DFT results

r2SCAN+U run on K3MgCo2F9 (space group P4/mmm) finished: atomic volume = 13.2 Å³ per atom
r2SCAN+D4 run on WTeS (space group No. 160) finished: atomic volume = 21.5 Å³ per atom
r2SCAN+rVV10 run on Mn2ZnAs2 (space group No. 137) finished: atomic volume = 19.8 Å³ per atom; vs experimental value: Mn2ZnAs2 (P-3m1): volume = 19.13 Å³/atom (diffraction)
r2SCAN meta-GGA run on Ba2TaO3(BO3) (space group No. 4) finished: atomic volume = 14.9 Å³ per atom
r2SCAN meta-GGA run on PbMgOCl2 (space group No. 12) finished: atomic volume = 20.3 Å³ per atom
DFT (PBE) run on PbCl3 (space group No. 148) finished: atomic volume = 31.4 Å³ per atom
r2SCAN+U+rVV10 run on Li3Ag3Mn2Cl10 (space group No. 12) finished: atomic volume = 20.7 Å³ per atom
r2SCAN meta-GGA run on U2NiSi3 (space group P6/mmm) finished: atomic volume = 18.6 Å³ per atom
r2SCAN+rVV10 run on TaMoSe4 (space group Pm) finished: atomic volume = 21.3 Å³ per atom
DFT (PBE) run on Lu3S4 (space group No. 220) finished: atomic volume = 19.5 Å³ per atom
r2SCAN+rVV10 run on PbSb2O6-type MnSb2O6 finished: atomic volume = 12.0 Å³ per atom; vs experimental value: volume = 12.16 Å³/atom (298 K, diffraction)
r2SCAN meta-GGA run on Sc2Pt2Sn (space group P3m1) finished: atomic volume = 20.0 Å³ per atom